Computed values

Calculations on zinc-blende tantalum monocarbide with DFT (PBEsol) yield a ρ of 11.63 g/cc, an average nearest-neighbor distance of 2.076 Å, an a-axis lattice constant of 4.794 Å and an average of the 4 shortest interatomic distances from the Ta site of 2.076 Å. Measurements on TaC (NaCl type, Fm-3m) find a density of 14.5 g/cm³ (X-ray density).
With rev-vdW-DF2, we obtain for ScGe2SbSe5 [P3m1] a ρ of 5.406 g/cc, an average nearest-neighbor distance of 2.745 Å, an a-axis lattice constant of 3.961 Å, a unit-cell parameter c of 15.98 Å and an avg. 1NN shell distance (Se site) of 2.826 Å.
With DFT (PBEsol), we obtain for CaCu5-type Cu5La a ρ of 8.384 g/cc, an average nearest-neighbor distance of 2.570 Å, an a-axis lattice constant of 5.083 Å, a unit-cell parameter c of 4.043 Å and an avg. 1NN shell distance (Cu site) of 2.512 Å. As measured, it has a = 5.186, c = 4.11 Å (D2d).
With DFT (PBEsol), we obtain for Br2Cl3Cs5 [Immm, orthorhombic] a ρ of 3.570 g/cc, an average nearest-neighbor distance of 3.467 Å, an a-axis lattice constant of 4.952 Å, a lattice parameter b of 7.036 Å, a unit-cell parameter c of 24.85 Å and an average of the 6 shortest interatomic distances from the Cs site of 3.512 Å.
Calculations on HfO8Si2Zr [Pm, monoclinic] with DFT (r2SCAN) yield a ρ of 5.876 g/cc, an average nearest-neighbor distance of 1.733 Å, an a-axis lattice constant of 5.357 Å, a lattice parameter b of 3.581 Å, a unit-cell parameter c of 6.826 Å and a cell angle beta (conventional cell) of 101.7 degrees.
With DFT-LDA, we obtain for In2NSb [P-4m2, tetragonal] a ρ of 6.611 g/cc, an average nearest-neighbor distance of 2.411 Å, an a-axis lattice constant of 4.014 Å, a unit-cell parameter c of 11.39 Å and an average of the 4 shortest interatomic distances from the N site of 2.229 Å.
With DFT (PBEsol), we obtain for GeHf2O6 [P-3m1, trigonal] a ρ of 9.516 g/cc, an average nearest-neighbor distance of 2.101 Å, an a-axis lattice constant of 3.516 Å, a unit-cell parameter c of 8.568 Å and an average of the 8 shortest interatomic distances from the Ge site of 2.092 Å.
With PBE+D3(BJ), we obtain for InS6Sb3 [R3m, rhombohedral] a ρ of 4.797 g/cc, an average nearest-neighbor distance of 2.671 Å, an a-axis lattice constant of 3.871 Å, a unit-cell parameter c of 53.82 Å and an avg. 1NN shell distance (S site) of 2.743 Å.
With r²SCAN+D3(BJ), we obtain for MgSe3Ti [P4mm, tetragonal] a ρ of 3.598 g/cc, an average nearest-neighbor distance of 2.437 Å, an a-axis lattice constant of 4.942 Å, a unit-cell parameter c of 5.841 Å and an avg. 1NN shell distance (Se site) of 2.550 Å.
Calculations on C15 TaV2 (-1.5% (001) biaxial strain) with DFT (PBEsol) yield a ρ of 10.86 g/cc, an average nearest-neighbor distance of 2.598 Å, a distance from tantalum to the closest atom in its first coordination shell of 2.887 Å, a largest Ta–ligand distance in the first coordination shell of 3.041 Å and an out-of-plane strain ε_⊥ for the (001) orientation of 1.910 %.
With DFT (PBE), we obtain for BGaN3Sb [P3m1, trigonal] a ρ of 6.074 g/cc, an average nearest-neighbor distance of 1.814 Å, an a-axis lattice constant of 3.023 Å, a unit-cell parameter c of 8.438 Å and an average of the 4 shortest interatomic distances from the Sb site of 2.253 Å.
Calculations on cubic calcium difluoride (+1% (001) biaxial strain) with DFT (PBE) yield a ρ of 3.045 g/cc, an average nearest-neighbor distance of 2.400 Å, a distance from fluorine to the closest atom in its first coordination shell of 2.400 Å, a largest F–ligand distance in the first coordination shell of 2.400 Å and an out-of-plane strain ε_⊥ for the (001) orientation of -0.514 %. Experiment gives unstrained CaF2 (cubic, Fm-3m) a density of 3.18 g/cm³ (293 K).
Calculations on Cd3MgTe4 [Cm, monoclinic] (Cm configuration, 46% heteroatomic pairs) with DFT (PBEsol) yield a ρ of 5.318 g/cc, an average nearest-neighbor distance of 2.798 Å, an a-axis lattice constant of 15.00 Å, a lattice parameter b of 9.154 Å, a unit-cell parameter c of 10.91 Å and a cell angle beta (conventional cell) of 133.4 degrees.
With DFT (PBEsol), we obtain for Co6Cu [P-3m1, trigonal] a ρ of 9.438 g/cc, an average nearest-neighbor distance of 2.419 Å, an a-axis lattice constant of 2.458 Å, a unit-cell parameter c of 28.05 Å and an average of the 12 shortest interatomic distances from the Cu site of 2.495 Å.
Calculations on Pb2SSe [R-3m] with DFT (PBE) yield a ρ of 7.675 g/cc, an average nearest-neighbor distance of 3.033 Å, an a-axis lattice constant of 4.315 Å, a unit-cell parameter c of 21.15 Å and a minimum nearest-neighbour distance for Pb of 3.013 Å.
With DFT (r2SCAN), we obtain for rock-salt germanium carbide [Fm-3m, cubic] (+3% (001) biaxial strain) a ρ of 6.602 g/cc, an average nearest-neighbor distance of 2.123 Å, a distance from carbon to the closest atom in its first coordination shell of 2.123 Å, a largest C–ligand distance in the first coordination shell of 2.239 Å and an out-of-plane strain ε_⊥ for the (001) orientation of -2.371 %.
Calculations on Cd5MgS6 [Cm, monoclinic] with DFT (r2SCAN) yield a ρ of 4.321 g/cc, an average nearest-neighbor distance of 2.504 Å, an a-axis lattice constant of 7.156 Å, a lattice parameter b of 12.40 Å, a unit-cell parameter c of 7.156 Å and a cell angle beta (conventional cell) of 109.5 degrees.
Calculations on indium(III) fluoride (InF3) [R-3c, rhombohedral] (initial space group R32) with DFT (PBEsol) yield a ρ of 4.777 g/cc, an average nearest-neighbor distance of 2.079 Å, an a-axis lattice constant of 5.340 Å, a unit-cell parameter c of 14.51 Å and a minimum nearest-neighbour distance for In of 2.079 Å. Experimentally, InF3 (R-3c) has a density of 4.39 g/cm³ (hexagonal, 298 K) and a = 5.419, c = 14.43 Å (VF3 type).
Calculations on CsNaF2 [P4/mmm] with DFT (PBEsol) yield a ρ of 3.716 g/cc, an average nearest-neighbor distance of 2.771 Å, an a-axis lattice constant of 3.954 Å, a unit-cell parameter c of 5.542 Å and an average of the 6 shortest interatomic distances from the Na site of 2.788 Å.
With DFT (PBEsol), we obtain for GaB2AsSb2 [Imm2] a ρ of 5.861 g/cc, an average nearest-neighbor distance of 2.206 Å, an a-axis lattice constant of 3.788 Å, a lattice parameter b of 11.28 Å, a unit-cell parameter c of 5.433 Å and an average of the 4 shortest interatomic distances from the B site of 2.243 Å.
Calculations on CuLi3 [Pm-3m, cubic] with DFT (PBE) yield a ρ of 2.314 g/cc, an average nearest-neighbor distance of 2.776 Å, an a-axis lattice constant of 3.927 Å and an average of the 12 shortest interatomic distances from the Li site of 2.776 Å.
Calculations on Ag2CdMg [Fm-3m, cubic] with DFT (PBEsol) yield a ρ of 8.194 g/cc, an average nearest-neighbor distance of 2.852 Å, an a-axis lattice constant of 6.586 Å and an average of the 8 shortest interatomic distances from the Mg site of 2.852 Å. Measurements on it find a = 6.639 Å (diffraction).
With DFT (PBEsol), we obtain for epsilon-copper(I) antimonide a ρ of 9.022 g/cc, an average nearest-neighbor distance of 2.593 Å, an a-axis lattice constant of 4.198 Å, a lattice parameter b of 5.383 Å, a unit-cell parameter c of 5.088 Å and an average of the 12 shortest interatomic distances from the Cu site of 2.727 Å. As measured, Cu3Sb (Pmmn) has a = 5.46 Å (TiCu3 type, high-temperature, on the paper's own axes).
With DFT (PBEsol), we obtain for NbAg [Pm-3m] a ρ of 9.582 g/cc, an average nearest-neighbor distance of 2.827 Å, an a-axis lattice constant of 3.265 Å and a minimum nearest-neighbour distance for Ag of 2.827 Å.